MACE-MPA-0 (machine-learned potential) run on Sr6Ga2O [Fm-3m] finished: volume per atom = 31.9 Å^3/atom
r2SCAN run on HfTaS3Te [P3m1] (remark: doubtful) finished: near-Fermi-level density of states (DOS, window half-width ≈ 0.2 eV) = 0.459 states/eV per atom
MACE-MPA-0 (machine-learned potential) run on TaAsSe [P4/nmm] (remark: without LO-TO splitting) finished: highest Γ-point phonon frequency = 217 cm-1
BEEF-vdW run on Sr2SBr2 [R-3m] finished: lowest optical phonon frequency at Γ (imaginary shown as negative) = 51.06 cm-1
PBEsol run on IrSi [P6_3/mmc] finished: near-Fermi-level density of states (DOS, window half-width ≈ 0.2 eV) = 0.343 states/eV per atom, average Fermi velocity = 8.490 10⁵ m/s, G_VRH = 79.60 GPa, Hill Young's modulus EH = 214.5 GPa, elastic stiffness c11 = 280.7 GPa, elastic stiffness c12 = 215.0 GPa
rVV10 run on TaPtS4 [P2/m], under 2 GPa pressure finished: volume per atom = 19.6 Å^3/atom
r2SCAN run on In2AlAs2Sb [P-3m1], under biaxial strain of -1.5% in the (0001) plane finished: calculated band gap = 0.00 eV
PBEsol run on rhombohedral double perovskite Ba2BiTaO6, under 3 GPa pressure finished: calculated band gap = 2.37 eV; vs expt.: Ba2BiTaO6 (R-3): band gap = 3.2 eV (film, 40 nm, optical absorption)